First-principles data

When CaIn2Si2 (P4mm) is calculated with rSCAN (remark: doubtful), the mean density of states in a window of roughly ±0.2 eV centred on EF is 0.149 states/eV per atom.

We ran DFT (PBEsol) on rock-salt titanium nitride (Fm-3m) and found that its mean density of states in a window of roughly ±0.2 eV centred on EF is 0.403 states/eV per atom, its Fermi-surface average of vF is 7.327 10⁵ m/s, its shear modulus (VRH average) is 199.4 GPa, its E_VRH is 489.9 GPa, its c11 is 640.2 GPa and its c12 is 131.1 GPa. Measurements on TiN (Fm-3m) find a shear modulus of 192 GPa (cubic), a Young's modulus of 350 GPa, a C11 of 631 GPa (cubic) and a C12 of 165 GPa (cubic).

We ran LAK on VNbC2 (P-6m2) and found that its mean density of states in a window of roughly ±0.2 eV centred on EF is 0.271 states/eV per atom.

We ran DFT (PBE) on Sn2GePb5 (Pmm2) (+1% biaxial strain in the (001) plane) and found that its mean density of states in a window of roughly ±0.2 eV centred on EF is 0.231 states/eV per atom, its ΔE vs. the undeformed cell is 0.951 meV/atom and its direction-averaged in-plane stress σip (positive for tension) is 0.352 GPa.

When TaV2MoO6 (R3) (+1% uniaxial strain along [0001]) is calculated with WC, the mean density of states in a window of roughly ±0.2 eV centred on EF is 0.398 states/eV per atom, the DOS spin polarization near EF is 74.76 % and the largest atomic spin magnetic moment is 1.167 μB.

When Ti (P6/mmm) is calculated with r2SCAN meta-GGA, the mean density of states in a window of roughly ±0.2 eV centred on EF is 0.801 states/eV per atom, the Fermi-surface average of vF is 2.162 10⁵ m/s, the shear modulus (VRH average) is 71.36 GPa, the E_VRH is 178.9 GPa, the c11 is 213.9 GPa and the c12 is 85.30 GPa. Measurements on it find a shear modulus of 60 GPa (polycrystal, resonant ultrasound), a Young's modulus of 152 GPa (polycrystal, resonant ultrasound), a C11 of 178.9 GPa (300 K, measured polycrystal stiffness) and a C12 of 90.2 GPa (300 K, measured polycrystal stiffness).

We ran DFT-LDA on TiMoPt3Co3 (P-4m2) (on the lattice of TiMoRu3Co3) and found that its mean density of states in a window of roughly ±0.2 eV centred on EF is 0.906 states/eV per atom and its largest atomic spin magnetic moment is 0.001 μB.

We ran MS2 on HfNbW2Mo2 (Imm2) and found that its mean density of states in a window of roughly ±0.2 eV centred on EF is 0.537 states/eV per atom.

When Ni6GeSi (P4/mmm) (+1% uniaxial strain along [001]) is calculated with r2SCAN meta-GGA (remark: doubtful), the mean density of states in a window of roughly ±0.2 eV centred on EF is 0.497 states/eV per atom.

We ran DFT (PBE) on TiTaRu2 (P4/mmm) (at 4 GPa) and found that its mean density of states in a window of roughly ±0.2 eV centred on EF is 0.799 states/eV per atom and its Fermi-surface average of vF is 3.071 10⁵ m/s.

We ran DFT (PBE) on InGaAs2 (R-3m) (+1.6% biaxial strain in the (0001) plane) and found that its mean density of states in a window of roughly ±0.2 eV centred on EF is 0.557 states/eV per atom, its Fermi-surface average of vF is 7.648 10⁵ m/s, its ΔE vs. the undeformed cell is 1.997 meV/atom and its direction-averaged in-plane stress σip (positive for tension) is 1.198 GPa.

When a two-dimensional (2D) nanosheet of SnReS4 is calculated with r2SCAN meta-GGA, the mean density of states in a window of roughly ±0.2 eV centred on EF is 0.141 states/eV per atom.